perovskite KVF3 (Pm-3m): calculated and measured properties

Curie-Weiss temperature
- expt.: -220 K (cubic perovskite, magnetic susceptibility)
- calculated, r2SCAN+U+rVV10 fit to orders: -153 K
- calculated, r2SCAN linear response: -191 K
- calculated, r2SCAN+U: -142 K

Volume
- expt.: 14.10 Å³/atom (diffraction)
- calculated, r2SCAN: 14.04 Å³/atom
- calculated, r2SCAN+U: 14.16 Å³/atom
- calculated, PBE: 14.51 Å³/atom
- calculated, r2SCAN+rVV10: 13.86 Å³/atom
- calculated, PBE0: 14.23 Å³/atom
- calculated, r2SCAN+U+rVV10: 13.96 Å³/atom

Néel temperature
- expt.: 120 K (perovskite)
- calculated, r2SCAN+U: 101 K
- calculated, r2SCAN+U+rVV10 fit to orders, Monte Carlo: 109 K